Simulation summary

| Formula | Space group | System | measured | Theory | Remark | Result |
|---|---|---|---|---|---|---|
| orthorhombic Pd$_{5}$AuInSb | Amm2 | - | - | HSE06 | - | mean density of states in a window of roughly ±0.4 eV centred on E$_{F}$ 0.330 states/eV per atom; energy relative to the composition-weighted average of Pd$_{6}$InSb and Au$_{6}$InSb in their P$\bar{6}$m2 forms -19.75 meV/atom |
| hexagonal CaPdO$_{3}$ | P6$_{3}$22 | - | - | SevenNet-0 (machine-learned potential) | - | ΔH$_{f}$ -1.45 eV atom⁻¹ |
| triclinic Mg$_{4}$As$_{3}$P$_{5}$ | P1 | - | - | HSE06 | - | average volume per atom 24.4 Å³/atom |
| TiPd | - | film, in (100) orientation,, slab thickness of about 11 Å | - | LDA | - | mean density of states in a window of roughly ±0.2 eV centred on E$_{F}$ 1.411 states/eV per atom |
| trigonal BeZnTe$_{2}$ | P3m1 | - | - | MACE-MPA-0 (machine-learned potential) | - | ΔH$_{f}$ -0.41 eV atom⁻¹ |
| Fe3CoPt4 | P4/mmm | (110) surface, 9.5 Å film | - | HSE06 | - | computed band gap 0.00 eV |
| super-Cmcm InSb | - | point defect Ir$_{In}$ (site 1 of 2), substituted fraction x = 1/12 | - | PBEsol | - | mean density of states in a window of roughly ±0.4 eV centred on E$_{F}$ 0.441 states/eV per atom |
| Sr2CoReO6 | P21/c | Cl substituting for O (site 1 of 3), 1 in 24 | - | r²SCAN | not the ground state; doubtful | a 5.578 Å; unit cell dimension b 5.544 Å; c-axis lattice parameter 9.909 Å; mean dopant-site bond length (CN = 2) 2.357 Å; relative change in mean atomic volume 3.661 % |
| (110) orthorhombic NbPdSi surface | Pnma | t$_{film}$ = 8.1 Å | - | HISS | - | computed band gap 0.00 eV |
| Mg2SeTe | R3m | (11-20) surface, 19.7 Å film | - | PBEsol | - | electron affinity χ 3.71 eV |
| Sc2BiS | R-3m | (11-20) surface, 7.6 Å film | - | MACE-MPA-0 (machine-learned potential) | - | surface formation energy 0.78 J m⁻² |
| wurtzite InP | P6$_{3}$mc | point defect Sb$_{In}$, substituted fraction x = 1/24 | InP (P63mc): band gap 1.42 eV (nanostructure, 300 K, photoluminescence) | GW (G₀W₀@PBE) | doubtful | computed widest band gap in the vicinity of the Fermi level 0.503 eV |
| tetragonal PtCu$_{8}$ | I4/mmm | point defect Vac$_{Cu}$ (q = 0) (next to 11 Cu and 1 Pt), supercell of 27 atoms | - | r²SCAN | - | average nearest-neighbor outward relaxation at the defect site -0.020 Å; maximum atomic displacement in the host lattice 0.051 Å |
| Y4Pd3Cu | Pmm2 | neutral Y vacancy (next to 1 Cu and 6 Pd), 32-atom cell | - | r²SCAN | - | mean density of states in a window of roughly ±0.4 eV centred on E$_{F}$ 0.652 states/eV per atom |
| AlB2-type TaB$_{2}$ | - | - | - | TM | - | mean density of states in a window of roughly ±0.4 eV centred on E$_{F}$ 0.313 states/eV per atom |
| tetragonal CaRh$_{2}$P$_{2}$ | I4/mmm | point defect Au$_{Rh}$, substituted fraction x = 1/10 | - | r²SCAN | - | mean density of states in a window of roughly ±0.4 eV centred on E$_{F}$ 0.470 states/eV per atom |
| tetragonal Y$_{4}$P$_{3}$Se | I4/mmm | point defect P$_{i}$ (q = 0), supercell of 32 atoms | - | HSE06 | - | mean density of states in a window of roughly ±0.4 eV centred on E$_{F}$ 0.210 states/eV per atom |
| hexagonal Mo$_{3}$VTe$_{8}$ | P$\bar{6}$m2 | point defect Va$_{Te}$ (q = 0) (site 3 of 4), supercell of 36 atoms | - | HSE06 | - | computed widest band gap in the vicinity of the Fermi level 0.308 eV; computed electronic gap between occupied and empty levels 0.308 eV; cell spin magnetic moment 5 μ_B; largest atomic spin magnetic moment 1.505 μ_B |
| monoclinic Pd$_{5}$Ni$_{7}$ | C2/m | - | - | r²SCAN | - | mean density of states in a window of roughly ±0.4 eV centred on E$_{F}$ 0.991 states/eV per atom; spin polarisation of the electronic states near the Fermi level -72.26 %; largest atomic spin magnetic moment 1.010 μ_B |
| orthorhombic Ti$_{2}$Si$_{3}$C$_{5}$ | Imm2 | point defect Vac$_{C}$ (q = 0) (next to 4 Si), 50-atom supercell, elemental reference states | - | PET-MAD-S 1.6 (machine-learned potential) | - | energy of formation 2.57 eV |
| InAl3N4 | Pm | C substituting for N (site 4 of 4), 12.5% C | - | r²SCAN | - | a 5.264 Å; unit cell dimension b 3.154 Å; c-axis lattice parameter 5.669 Å; mean dopant-site bond length (CN = 4) 2.015 Å; relative change in mean atomic volume 1.519 % |
| trigonal TaSn$_{2}$S$_{2}$Se$_{4}$ | P3m1 | point defect Cl$_{S}$ (next to 3 Ta), substituted fraction x = 1/8 | - | rev-vdW-DF2 | - | substitutional energy -0.64 eV |
| (11$\bar{2}$0) hexagonal RuCoNi$_{2}$ surface | P$\bar{6}$m2 | t$_{film}$ = 7.6 Å | - | BEEF-vdW | doubtful: it includes the strain energy of another functional's geometry | surface formation energy 2.42 J m⁻² |
| hexagonal Mo$_{3}$GaSe$_{3}$ | P6$_{3}$/m | point defect Al$_{Ga}$, substituted fraction x = 1/4 | - | GFN1-xTB (tight binding) | - | computed electronic gap between occupied and empty levels 0.000 eV |